Compound; Space group; System; observed; Functional; Remark; Result
orthorhombic Sb2GaPAs2; Imm2, no. 44; -; -; MACE-MPA-0 (machine-learned potential); doubtful: it relaxed to a cell whose proportions differ from the given one's by over 8%; lowest Γ-point phonon frequency excluding acoustic modes (imaginary reported as negative) 41.94 1/cm
CoPt; P4/nmm; -; CoPt (P4/mmm): ordered moment 1.7 μB (for Co, on a powder); HISS; -; "DOS within ~0.2 eV of E_F 0.555 states/eV per atom; spin polarisation near the Fermi level -60.16 %; maximum local spin moment 2.139 μB"
rhombohedral GaAl2B2Sb5; R3m, no. 160; -; -; r²SCAN+D3(BJ); -; heat of formation 0.17 eV/atom
trigonal Ru2Ga2Ge (ruthenium gallium germanide); P-3m1, no. 164; -; -; DFT (r2SCAN); -; heat of formation -0.22 eV/atom
orthorhombic RbMg3CdP3 (rubidium magnesium cadmium phosphide); Pmm2, no. 25; -; -; hybrid DFT (HSE06); -; calculated minimum direct energy gap 2.164 eV
rhombohedral Mo2V2C3 (molybdenum vanadium carbide); R3m, no. 160; -; -; TPSS; -; DOS within ~0.2 eV of E_F 0.593 states/eV per atom
orthorhombic Cu-Al compound Cu4Al3; Immm, no. 71; -; -; AM05; -; DOS within ~0.2 eV of E_F 0.175 states/eV per atom
orthorhombic In-Ga-Bi compound InGaBi2; Pmm2, no. 25; in the InGaSb2 lattice; -; DFT-PBEsol; -; "mean nearest-neighbour distance 3.007 Å; ⟨d_NN⟩ (Bi site, 6-fold coordination) 3.048 Å"
TaTi3P4; C2; at 16 GPa; -; DFT-PBEsol; -; DOS within ~0.2 eV of E_F 0.845 states/eV per atom
alpha-Zn2V2O7; -; pressure: 1.5 GPa; -; DFT-PBEsol; doubtful; conduction-band effective mass 2.31 m₀
monoclinic Ge2ZrSnO6; Pm, no. 6; -; -; DFT (LDA); doubtful: it includes the strain energy of another functional's geometry; heat of formation -2.20 eV/atom
rhombohedral CaTcF6 (calcium technetium fluoride); R-3, no. 148; biaxial ε_∥ = -3%, (0001) plane; -; DFT-PBEsol; doubtful: the average over energy may be far from the value at the Fermi level itself, and can even change the other way; DOS within ~0.2 eV of E_F 1.861 states/eV per atom
orthorhombic Ru-Co compound RuCo5; Cmmm, no. 65; -; -; hybrid DFT (HSE06); doubtful: it relaxed to a cell whose proportions differ from the given one's by over 8%; V/N 12.3 A^3/atom
orthorhombic Li2PbPH; Cmcm, no. 63; -; -; DFT (LDA); -; DOS within ~0.2 eV of E_F 0.104 states/eV per atom
triclinic C28H18P6; P-1, no. 2; -; -; rVV10; doubtful: it relaxed to a cell whose proportions differ from the given one's by over 8%; V/N 12.0 A^3/atom
monoclinic SrMg2NiF8 (strontium magnesium nickel fluoride); P2/m, no. 10; uud state; -; M05; -; calculated bandgap 6.59 eV
rhombohedral Zr5S8 (zirconium sulfide); R-3m, no. 166; -; -; MACE-MPA-0 (machine-learned potential); -; lowest Γ-point phonon frequency excluding acoustic modes (imaginary reported as negative) 37.43 1/cm
orthorhombic Mn-Ru compound MnRu3; Pmmn, no. 59; -; -; DFT (r2SCAN); -; DOS within ~0.2 eV of E_F 0.878 states/eV per atom
YGaN2; P-3m1; -; -; DFT (r2SCAN); -; "calculated density 6.432 g/cm^3; mean nearest-neighbour distance 2.279 Å; unit-cell parameter a 3.260 Å; lattice parameter c 15.71 Å; ⟨d_NN⟩ (Y site, 6-fold coordination) 2.369 Å"
rhombohedral Ba3NiO4 (barium nickel oxide); R-3c, no. 167; biaxial ε_∥ = +0.5%, (0001) plane; -; PET-OMat-S (machine-learned potential); -; V/N 19.3 A^3/atom
tetragonal Sr-Ca-Hg compound Sr4CaHg; P4/mmm, no. 123; -; -; DFT-PBEsol; -; K_0 17 GPa
rhombohedral C3I3N3; R-3c, no. 167; pressure: 1.5 GPa; -; DD-r²SCANH; -; calculated minimum direct energy gap 4.372 eV
cubic In3S4 (indium sulfide); Fd-3m, no. 227; biaxial ε_∥ = +1%, (001) plane; -; SevenNet-0 (machine-learned potential); -; "total energy per atom referenced to zero strain 0.245 meV atom⁻¹; mean in-plane stress σ_∥ (positive = tensile) 0.133 GPa"
BaCaZn2Sn2; Imm2; -; -; DFT-PBEsol; -; V/N 27.5 A^3/atom